First-principles data

- GaCoF₆ (R3̄, #148): r2SCAN theoretical band gap 0.00 eV
- BiTaO₅ (C2/c, #15): r2SCAN+D3(BJ) theoretical band gap 1.74 eV
- Ba₂BN₂Cl (R3̄m, #166): r2SCAN theoretical band gap 2.65 eV
- PtTi₂SSe₅ (P3m1, #156), pressurized to 4 GPa: HISS theoretical band gap 0.00 eV
- Al₂GaN₃ (Immm, #71): GLLB-SC theoretical band gap 4.75 eV; vs experiment: Al2GaN3 (alloy, P63mc): band gap = 4.87 eV (film, optical transmittance and reflectance)
- Al₂ZnGeO₆ (R3, #146), using the ZnAl₂SnO₆ cell parameters: HSE06 theoretical band gap 4.90 eV
- SiTeS (I2₁2₁2₁, #24): PBE0-1/3 theoretical band gap 3.11 eV
- CaCdZn2S4 (Amm2), -0.75% uniaxial strain along [100]: r2SCANh theoretical band gap 2.78 eV
- CuV₅ (Cmmm, #65): r2SCAN+rVV10 theoretical band gap 0.00 eV
- SnCu₅ (C2/m, #12): WC theoretical band gap 0.00 eV; vs experiment: SnCu5 (phase not stated): band gap = 0 eV (metallic, no gap)
- BaBi (P-62m): M05-2X theoretical band gap 2.57 eV
- Pb₃Ge₁₁ (R3m, #160): PBEsol theoretical band gap 0.00 eV